Computed values

At the PBEsol+DMFT level, Ti₆PtAg (Pm3̄, #200) shows a calculated band gap of 0.00 eV. According to HSE06+D3(BJ), PS2 (C2/m) has a calculated band gap of 1.40 eV. According to HSE, Mg4NbS4O (Cm) has a calculated band gap of 0.00 eV. According to r²SCAN, Mg₂Sc₆C (Fm3̄m, #225) has a calculated band gap of 0.00 eV. At the HSE level, LiBaN (Pnma, #62) shows a calculated band gap of 1.24 eV. At the TASK level, ScNiGe (P6̄2m, #189) shows a calculated band gap of 0.00 eV. At the DD-r2SCANH level, 2H-SnS₂ (P3̄m1, #164) (-1.5% biaxial strain in the (0001) plane) shows a calculated band gap of 2.56 eV. Experimentally, unstrained SnS2 (P-3m1) has a band gap of 2.34 eV (indirect absorption edge at 5-300 K). At the HSE level, Ag6S2Se (I4/mmm) shows a calculated band gap of 0.00 eV. According to HSE, MoPdNi₄ (F4̄3m, #216) has a calculated band gap of 0.00 eV. According to DD-RSH-CAM, K₂GeSeTe (P2₁/m, #11) has a calculated band gap of 1.79 eV. According to HSE, CdAsP (I2₁2₁2₁, #24) has a calculated band gap of 1.16 eV. At the HSE12s level, SrPt₆B₂ (P6/mmm, #191) shows a calculated band gap of 0.00 eV. According to MGGAC, Ga₂SbBi (I4̄2d, #122) has a calculated band gap of 0.44 eV. According to HSE06+D3(BJ), BiAsSe (C2/m, #12) has a calculated band gap of 0.00 eV. According to DFT-LDA, Ge-III has a calculated band gap of 0.31 eV. According to HSE, full-Heusler MnCo₂Ge (-4.5% biaxial strain in the (001) plane) has a calculated band gap of 0.00 eV. Experimentally, unstrained MnCo2Ge (L21 Heusler, Fm-3m) has a band gap of 0 eV (metallic, no gap). At the HSE level, Al₄P₃Sb (R3m, #160) (-1.2% uniaxial strain along [0001]) shows a calculated band gap of 0.70 eV. At the DD-r2SCANH+SOC level, AuBiW₂O₈ (I4̄, #82) shows a calculated band gap of 2.62 eV. At the HSE12+SOC level, SrCa5S6 (C2/m) shows a calculated band gap of 3.73 eV. According to RS-DDH, SrMg₂Ti₂O₇ (Imm2, #44) (-3% uniaxial strain along [100], other dimensions held) has a calculated band gap of 4.32 eV. At the DFT-LDA level, HfMg₅ (Cmmm, #65) shows a calculated band gap of 0.00 eV. At the HSE level, RaS2 (C2/c) (+0.8% biaxial strain in the (001) plane) shows a calculated band gap of 2.90 eV. At the GGA-PBEsol level, CdZnSe₂ (R3m, #160) (+2% biaxial strain in the (0001) plane) shows a calculated band gap of 0.63 eV. As measured, unstrained CdZnSe2 (alloy, F-43m) has a band gap of 2.1 eV (experimental value quoted from Adachi's 2009 compilation). According to PBEsol+U, ZnLuGaSe2STe (P1) has a calculated band gap of 1.90 eV.